Computed values

| Compound | Symmetry | System | observed | Method | Remark | Result |
|---|---|---|---|---|---|---|
| PdIn | Pm-3m | - | - | r2SCAN+rVV10 | - | DOS near E_F (about ±0.4 eV) 0.314 states/eV per atom |
| Cr4N | Fdd2 | (010) slab, 6.9 Å thick film | - | LDA | - | work function 4.0 eV |
| Ta2CrSe6 | C2/m | 2D sheet, number of layers: 2 | - | HSE06 | - | net magnetization 0.3 Bohr magnetons per atom |
| Ga3PAs2 | - | (010)-oriented film, approximately 10 Å in thickness, {10-10}-oriented in the parent hexagonal frame, antimony in place of the outermost arsenic | - | HSE06 | - | conduction band minimum below the vacuum level 3.6 eV |
| CaBiAsO6 | P312 | - | - | PBEsol | - | atomic volume 13 Å3/atom |
| ordered Sn0.5Ge0.5 | Cm | Si_Ge (site 4 of 4), site fraction 1/16 | - | r2SCAN | - | cell parameter a 16.08 Å; cell length b 4.321 Å; c 7.484 Å; average nearest-neighbor distance at the 4-coordinate dopant site 2.587 Å; per-atom volume change ΔV/V_0 -0.415 % |
| Nb3SiN | Cmcm | (110) slab, 9.4 Å thick film | - | r2SCAN | - | DOS near E_F (about ±0.2 eV) 0.556 states/eV per atom |
| Mg3Pt12Ge | P4/mmm | - | - | r2SCAN+D3(BJ)-ATM | - | DOS near E_F (about ±0.4 eV) 0.660 states/eV per atom |
| HfZr3S6Se2 | P2/m | - | - | r2SCAN+rVV10 | - | formation energy per atom -1.8 eV atom⁻¹ |
| MgPdAuZn | - | (110)-oriented film, around 13 angstroms thick, outermost gold swapped out for copper | - | HSE06 | - | calculated energy gap 0.0 eV |
| Ag2AlBO4 | I-4 | (100) slab, 9.6 Å thick film | - | optPBE-vdW | - | calculated energy gap 1.0 eV |
| Ni2SiO4 spinel | - | - | Ni2SiO4 (Pnma): ordered moment 2.03 μB (for Ni, 2 K, neutron powder diffraction) | LDA | - | largest single-site spin moment (m_max) 1.522 μB |
| Ti4C2AsP | P-6m2 | (11-20) slab, 4.7 Å thick film | - | PET-OMat-S (machine-learned potential) | - | γ_surf 2.2 J/m^2 |
| V4W3Mn | P4/mmm | (110) surface, 4.2 Å film | - | r2SCAN | - | work function 4.7 eV |
| Zr2VN2 | C2/m | (110) surface, 16.4 Å film | - | r2SCAN | - | γ_surf 2.7 J/m^2 |
| GaBiO4 | Cmmm | S_O (next to 1 Bi and 2 Ga), site fraction 1/16 | - | r2SCAN | - | cell parameter a 6.763 Å; cell length b 6.665 Å; c 3.304 Å; per-atom volume change ΔV/V_0 4.937 % |
| In5Ga3TeSe7 | P3m1 | Hg substituting for In (site 5 of 5), 1 in 15 | - | SevenNet-l3i5+D3(BJ) (machine-learned potential) | - | substitution energy E_sub 0.9 eV |
| SrAu2AgAl2 | - | (11-20) film, about 9 Å thick, with Li for the outermost Ag | - | HSE06 | - | work function 3.8 eV |
| ZnVO3 | Cmcm | (010) slab, 20.3 Å thick film | - | HSE06 | - | net magnetization 0.2 Bohr magnetons per atom |
| A15 Mo3Ge | - | Fe_Ge, site fraction 1/8 | - | OFR2 | - | DOS near E_F (about ±0.4 eV) 0.545 states/eV per atom; spin polarization around the Fermi energy -9.61 %; largest single-site spin moment (m_max) 2.446 μB |
| BeHg3S2Te2 | Cm | - | - | r2SCAN | - | atomic volume 27 Å3/atom |
| CrIrNi | P2_1/m | (010) slab, 8.3 Å thick film | - | PBEsol | - | DOS near E_F (about ±0.2 eV) 1.006 states/eV per atom |
| HBiSe2O6 | Cc | 2D sheet, layer count 1 | - | HSEsol+SOC | doubtful | electron band mass 1.67 m_0 |
| B1 NaH | - | (001) slab, 11.9 Å thick film | - | r2SCAN+D3(BJ) | doubtful: it includes the strain energy of another functional's geometry | γ_surf 0.4 J/m^2 |